First-principles data

ordered InSe<sub>0.5</sub>S<sub>0.5</sub> [No. 164], 2D sheet, 1 ML by DFT (LDA) (remark: doubtful) -> ionization potential 6.32 eV
2H-GaP(10-10) surface, film 9.9 angstroms in thickness by DFT-PBEsol -> ionization potential 5.14 eV; vs measured: GaP (F-43m): ionisation energy 5.86 eV
rock-salt MgS(001) surface, film 10.4 angstroms in thickness by DFT-PBE -> ionization potential 5.56 eV
GaAl<sub>2</sub>PAs<sub>2</sub>(010) surface [No. 44], film 12.0 angstroms in thickness by PBE+SOC -> ionization potential 5.25 eV
AlTaO<sub>4</sub>(001) surface [No. 13], film 9.8 angstroms in thickness by DFT (LDA) -> ionization potential 7.08 eV
cubic AlAs(110) surface, film 12.2 angstroms in thickness by DFT (r2SCAN) -> ionization potential 5.62 eV; vs measured: AlAs (F-43m): ionisation energy 6 eV
ZrSe2 [P63/mmc], sheet, 3 layers by DFT (LDA) -> ionization potential 6.04 eV; vs measured: ZrSe2 (P-3m1): ionisation energy 6.12 eV (single crystal, (001) face, photoemission)
SnGeSSe [No. 11], 2D sheet, 1 ML by rev-vdW-DF2 -> ionization potential 5.00 eV
baddeleyite (ZrO<sub>2</sub>), (010) face, film 7.8 angstroms in thickness by HSE06@PBE -> ionization potential 4.89 eV
ordered HfSe<sub>1.5</sub>S<sub>0.5</sub> [No. 8], 2D sheet, 3-layer by DFT-PBEsol -> ionization potential 5.56 eV
ordered Sn<sub>0.5</sub>Ge<sub>0.5</sub>O<sub>2</sub>(010) surface [No. 65], film 10.0 angstroms in thickness by DFT-PBEsol -> ionization potential 7.23 eV
Bi2Te2S [R-3m], sheet, 3 layers by DFT (LDA) -> ionization potential 5.23 eV
β-Ga2O3 [C2/m], (100) surface, 6.0 Å film by HSE06@PBE -> ionization potential 8.40 eV
PbGeSSe(110) surface [No. 31], film 7.6 angstroms in thickness by DFT-PBEsol -> ionization potential 4.29 eV
InGaZnO<sub>4</sub>(11-20) surface [No. 160], film 5.0 angstroms in thickness by DFT-PBEsol -> ionization potential 5.96 eV
MoSSe [P-3m1], sheet, 1 layer by PBE+D3(BJ) (remark: doubtful) -> ionization potential 5.24 eV
SrCaPBr [P4/mmm], (110) surface, 12.3 Å film by DFT-PBEsol -> ionization potential 3.32 eV
HgZnSeTe [R3m], (11-20) surface, 8.6 Å film by PBE+D3 -> ionization potential 5.29 eV
HfPtS4 [P2/m], sheet, 1 layer by rev-vdW-DF2 (remark: doubtful: the cell's symmetry or starting geometry may have kept it from a lower structure) -> ionization potential 6.19 eV
LiBC<sub>5</sub>(010) surface [No. 38], film 15.3 angstroms in thickness by RPBE -> ionization potential 5.10 eV
alpha-GeSe [Pnma], sheet, 3 layers by rev-vdW-DF2 -> ionization potential 4.72 eV; vs measured: GeSe (orthorhombic (GeS-type, Pnma)): ionisation energy 5.47 eV (photoemission)
ordered WS<sub>1.5</sub>Se<sub>0.5</sub> [No. 6], 2D sheet, 1 ML by PBE+D3(BJ) (remark: doubtful) -> ionization potential 5.28 eV
orthorhombic ZnGeN<sub>2</sub>(100) surface [No. 33], film 10.8 angstroms in thickness by DFT-PBEsol -> ionization potential 5.58 eV
LaLuO<sub>3</sub>(11-20) surface [No. 156], film 5.6 angstroms in thickness by DFT-PBE -> ionization potential 4.13 eV
Ti<sub>2</sub>N<sub>2</sub>ClBr, Br<sub>Cl</sub><sup>×</sup> center in a sheet, 24-atom supercell by DFT-PBE (remark: doubtful) -> ionization potential 6.20 eV
ordered AlSe<sub>0.5</sub>S<sub>0.5</sub> [No. 160], 2D sheet, 2-layer by DFT-PBEsol (remark: doubtful) -> ionization potential 5.77 eV
Si<sub>2</sub>CGe(11-20) surface [No. 156], film 7.1 angstroms in thickness by DFT-PBE -> ionization potential 4.73 eV
Sr<sub>3</sub>P<sub>4</sub>(010) surface [No. 43], film 8.6 angstroms in thickness by DFT-PBEsol -> ionization potential 3.22 eV
AlGaAs2 [Cm], (010) surface, 17.9 Å film by DFT (r2SCAN) -> ionization potential 5.37 eV
wurtzite ZnTe [P63mc], (11-20) surface, 6.4 Å film by BLYP -> ionization potential 5.08 eV; vs measured: ZnTe (phase not stated): ionisation energy 5.76 eV (photothreshold)
In<sub>3</sub>Ga<sub>2</sub>P<sub>3</sub>As<sub>2</sub>(010) surface [No. 44], film 6.1 angstroms in thickness by DFT (r2SCAN) -> ionization potential 5.09 eV
Li2TiO3 [C2/c], (010) surface, 4.3 Å film by DFT-PBEsol -> ionization potential 6.09 eV